Computed values

Calculations on dicalcium cuprate (space group Immm) with SCAN yield an a-axis length of 3.240 angstrom, a unit cell dimension b of 3.766 angstrom and a lattice constant c of 12.110 angstrom. In experiments on it, a = 3.259, b = 3.779, c = 12.239 Å (diffraction, on the paper's own axes). Calculations on PbAlO4B (space group Pnma) with RPBE yield an a-axis length of 7.375 angstrom, a unit cell dimension b of 5.883 angstrom and a lattice constant c of 8.150 angstrom. Experimentally, PbAlO4B (Pnma) has a = 6.921, b = 5.713, c = 8.021 Å (295 K, powder neutron diffraction, on the paper's own axes). Calculations on Swarts reagent (space group Ama2) with MS2 yield an a-axis length of 7.135 angstrom, a unit cell dimension b of 7.457 angstrom and a lattice constant c of 4.924 angstrom. As measured, it has a = 7.26, b = 7.46, c = 4.95 Å (diffraction, on the paper's own axes). With r2SCAN+U, we obtain for calcite-type vanadium(III) borate an a-axis length of 4.628 angstrom and a lattice constant c of 14.550 angstrom. In experiments on it, a = 4.573, c = 14.32 Å (diffraction). With PBE0, we obtain for Cs2In2Te6O16 (space group P-1) an a-axis length of 5.834 angstrom, a unit cell dimension b of 7.976 angstrom, a lattice constant c of 11.334 angstrom, a unit cell angle ∠(b, c) of 78.60 deg, a lattice parameter β of 89.71 deg and a unit cell angle ∠(a, b) of 71.92 deg. With revPBE, we obtain for YNaTe4O10 (space group P42/nbc) an a-axis length of 9.269 angstrom and a lattice constant c of 13.776 angstrom. As measured, YNaTe4O10 (P42/nbc) has a = 8.934, c = 13.485 Å (298 K, diffraction). Calculations on In5CoCe (space group P4/mmm) with rVV10 yield an a-axis length of 4.672 angstrom and a lattice constant c of 7.623 angstrom. Experimentally, In5CoCe (P4/mmm) has a = 4.613, c = 7.551 Å (tetragonal). With HSE06+D3, we obtain for zinc-blende beryllium monosulfide (space group F-43m) an a-axis length of 4.797 angstrom. As measured, it has a = 4.86 Å (sphalerite, powder). Calculations on rock-salt muriate of potash with r2SCAN-L yield an a-axis length of 6.246 angstrom. Measurements on it find a = 6.293 Å (sylvite, rock salt, 298 K, X-ray diffraction). With HSEsol, we obtain for TaTl3S4 (space group I-43m) an a-axis length of 7.630 angstrom. In experiments on TaTl3S4 (I-43m), a = 7.67 Å (diffraction). Calculations on B2 rhodium aluminide with r2SCAN meta-GGA yield an a-axis length of 2.978 angstrom. Measurements on it find a = 2.986 Å (CsCl type). Calculations on langasite-type calcium tantalum gallium silicate with PBE0 yield an a-axis length of 8.129 angstrom and a lattice constant c of 4.980 angstrom. In experiments on it, a = 8.108, c = 4.985 Å (single crystal, 293 K, single-crystal X-ray diffraction). Calculations on Ca3ZrSi2O9 (space group P21/c) with HSE06+D3 yield an a-axis length of 7.316 angstrom, a unit cell dimension b of 10.091 angstrom, a lattice constant c of 10.339 angstrom and a lattice parameter β of 91.09 deg. With LAK, we obtain for empressite (AgTe) (remark: it relaxed far from the starting structure) an a-axis length of 21.250 angstrom, a unit cell dimension b of 9.079 angstrom and a lattice constant c of 5.028 angstrom. In experiments on AgTe (Pnma), a = 20.1, b = 8.882, c = 4.614 Å (diffraction, on the paper's own axes). Calculations on 1T-germanium(II) iodide with DFT-LDA yield an a-axis length of 4.146 angstrom and a lattice constant c of 6.647 angstrom. Measurements on it find a = 4.249 Å (CdI2 type). With r2SCAN+D3, we obtain for SnCu2Tl2S4 (space group Ibam) an a-axis length of 5.264 angstrom, a unit cell dimension b of 11.365 angstrom and a lattice constant c of 13.493 angstrom. Experiment gives it a = 5.379, b = 11.268, c = 13.413 Å (175 K, diffraction, on the paper's own axes). With r2SCAN meta-GGA, we obtain for CdI2-type hafnium(IV) telluride an a-axis length of 4.003 angstrom and a lattice constant c of 6.999 angstrom. In the lab, it shows a = 3.949, c = 6.651 Å (octahedral coordination). With GGA-PBEsol, we obtain for WCl6 (space group R-3) an a-axis length of 6.239 angstrom and a lattice constant c of 16.881 angstrom. When it is measured, a = 6.088, c = 16.68 Å (α). With HSE06 hybrid DFT, we obtain for gallium chloride (space group C2/m) an a-axis length of 12.970 angstrom, a unit cell dimension b of 7.568 angstrom, a lattice constant c of 7.601 angstrom and a lattice parameter β of 127.92 deg. Calculations on Bi12GeO20 (space group I23) with SCAN yield an a-axis length of 10.158 angstrom. When it is measured, a = 10.145 Å. With vdW-DF3-opt2, we obtain for GdNi (space group Cmcm) an a-axis length of 3.708 angstrom, a unit cell dimension b of 10.229 angstrom and a lattice constant c of 4.204 angstrom. Experimentally, it has a = 3.778, b = 10.365, c = 4.221 Å (diffraction, on the paper's own axes). With revTPSS, we obtain for In2Ag2GeSe6 (space group Cc) an a-axis length of 12.714 angstrom, a unit cell dimension b of 7.608 angstrom, a lattice constant c of 12.677 angstrom and a lattice parameter β of 109.84 deg. Experimentally, it has a = 12.692, b = 7.492, c = 12.644 Å (on the paper's own axes). Calculations on Ir3La (space group R-3m) with r2SCAN+rVV10 yield an a-axis length of 5.367 angstrom and a lattice constant c of 26.462 angstrom. In the lab, Ir3La (R-3m) shows a = 5.32, c = 26.34 Å (rhombohedral PuNi3 type, hexagonal setting, diffraction). Calculations on geversite (platinum diantimonide) with BLYP yield an a-axis length of 6.708 angstrom. In experiments on PtSb2 (Pa-3), a = 6.44 Å (pyrite type).